DFT results

compound & symmetry & case & method & remark & result & experiment \\
\hline
Sc$_{2}$InN$_{3}$ (scandium indium nitride) & P-3m1, No. 164 & - & PBEsol & without LO-TO splitting & highest-frequency Γ mode without LO–TO splitting 615 cm⁻¹ & - \\
In2GaAlAs4 & Pmm2 & -0.8% biaxial strain in the (100) plane & PBEsol & - & lattice parameter along the a axis 4.180 angstrom; b lattice parameter 8.246 angstrom; unit cell dimension c 5.830 angstrom; ρ$_{calc}$ 5.173 g/cm3; average nearest-neighbor distance 2.503 angstrom; smallest first-neighbour distance of indium 2.598 angstrom & - \\
orthorhombic Ag$_{3}$Sn & - & - & MS2 & doubtful: it includes the strain energy of another functional's geometry & ΔH$_{f}$ -0.08 eV atom⁻¹ & formation enthalpy -18.76 kJ/mol, or -0.04862 eV/atom (298.15 K, solid-state EMF at 327-427 K) \\
ordered InP$_{0.25}$Sb$_{0.75}$ & P3m1, No. 156 & lattice fixed to that of In$_{4}$AsSb$_{3}$ & PBEsol & - & density of states N(E) averaged over approximately E$_{F}$ ± 0.2 eV 0.058 states/eV per atom & - \\
Sn$_{2}$GeTe$_{3}$ & P-3m1, No. 164 & ε_[1-100] = +0.8%, uniaxial & PBE & - & mean atomic volume 30.8 Å3/atom & - \\
ordered WS$_{0.5}$Se$_{1.5}$ & P-6m2, No. 187 & P-6m2 ordered phase, 15% dissimilar pairs & WC & doubtful: it includes the strain energy of another functional's geometry & ΔE relative to the P3m1 configuration 2.375 meV/atom & - \\
palladium diarsenide (PdAs$_{2}$) & C2/c, No. 15 & - & GW (G0W0@PBE) & - & computed E$_{gap}$ 0.70 eV & - \\
Nb2CN & Amm2 & - & r2SCAN & - & density of states N(E) averaged over approximately E$_{F}$ ± 0.4 eV 0.399 states/eV per atom & - \\
ordered SrHf$_{0.5}$Ti$_{0.5}$O$_{3}$ & Amm2, No. 38 & - & MACE-MPA-0 (machine-learned potential) & - & G$_{Hill}$ 78.68 GPa; aggregate Young's modulus Y (VRH) 197.4 GPa & - \\
ordered PbZr$_{0.5}$Ti$_{0.5}$O$_{3}$ & I4mm, No. 107 & biaxially strained by +2% in the (100) plane & PET-OMAD-S (machine-learned potential) & - & elastic strain energy 6.293 meV/atom; mean in-plane normal stress in the tension-positive convention 3.622 GPa & - \\
Rb$_{4}$Au$_{7}$Sn$_{2}$ intermetallic & R-3m, No. 166 & biaxially strained by +1.5% in the (11-20) plane & WC & - & mean atomic volume 30.3 Å3/atom & unstrained Rb4Au7Sn2 (R-3m): volume 29.88 Å³/atom (diffraction) \\
brownmillerite-type Sr$_{2}$In$_{2}$O$_{5}$ & - & ε_[100] = -0.8%, uniaxial & PBE & - & computed E$_{gap}$ 1.06 eV & - \\
TiPdAgAl intermetallic & F-43m, No. 216 & lattice fixed to that of TiPdAgGa & PBEsol & - & average nearest-neighbor distance 2.704 angstrom; average of the 8 shortest interatomic distances from the Al site 2.704 angstrom & - \\
ZnGe2HfO5 & P3m1 & - & SevenNet-0 (machine-learned potential) & doubtful: it includes the strain energy of another functional's geometry & ΔH$_{f}$ -1.77 eV atom⁻¹ & - \\
CdI2-type magnesium bromide & P-3m1, No. 164 & biaxially strained by -0.5% in the (0001) plane & WC & - & computed E$_{gap}$ 4.32 eV & unstrained MgBr2 (P-3m1): band gap 8.2 eV \\
cadmium(II) oxide (CdO) & Fm-3m, No. 225 & - & AM05 & - & mean atomic volume 13.1 Å3/atom & volume 12.94 Å³/atom (diffraction) \\
cubic perovskite SrNbO3 & Pm-3m & -2.4% biaxial strain in the (001) plane & PBE & doubtful & elastic strain energy 18.92 meV/atom & - \\
AgIn$_{4}$AuSn$_{4}$ intermetallic & C2, No. 5 & - & LAK & - & density of states N(E) averaged over approximately E$_{F}$ ± 0.2 eV 0.375 states/eV per atom & - \\
ferrite (iron) & - & pressure: 2 GPa & RPBE & - & net magnetization 2.23 Bohr magnetons per atom & Fe (Im-3m) at ambient pressure: saturation moment per atom 2.219 μB (0 K) \\
Al3P2As & P3m1 & +0.8% biaxial strain in the (0001) plane & GW (G0W0@PBE) & - & computed lowest direct bandgap 2.924 eV & - \\
ordered Sc$_{0.5}$In$_{0.5}$N & R-3m, No. 166 & - & PET-OMAD-S (machine-learned potential) & without LO-TO splitting & highest-frequency Γ mode without LO–TO splitting 570 cm⁻¹ & - \\
Ta$_{2}$NbN$_{3}$ (tantalum niobium nitride) & P-6, No. 174 & - & revPBE & doubtful & density of states N(E) averaged over approximately E$_{F}$ ± 0.2 eV 0.110 states/eV per atom & - \\
HfWS5 & I4mm & at 3 GPa & WC & - & computed E$_{gap}$ 0.00 eV & - \\
Ni$_{3}$Sn$_{3}$Sb (nickel tin antimonide) & Cm, No. 8 & biaxially strained by +1% in the (100) plane & PET-OMat-S (machine-learned potential) & - & elastic strain energy 1.867 meV/atom; mean in-plane normal stress in the tension-positive convention 1.545 GPa & - \\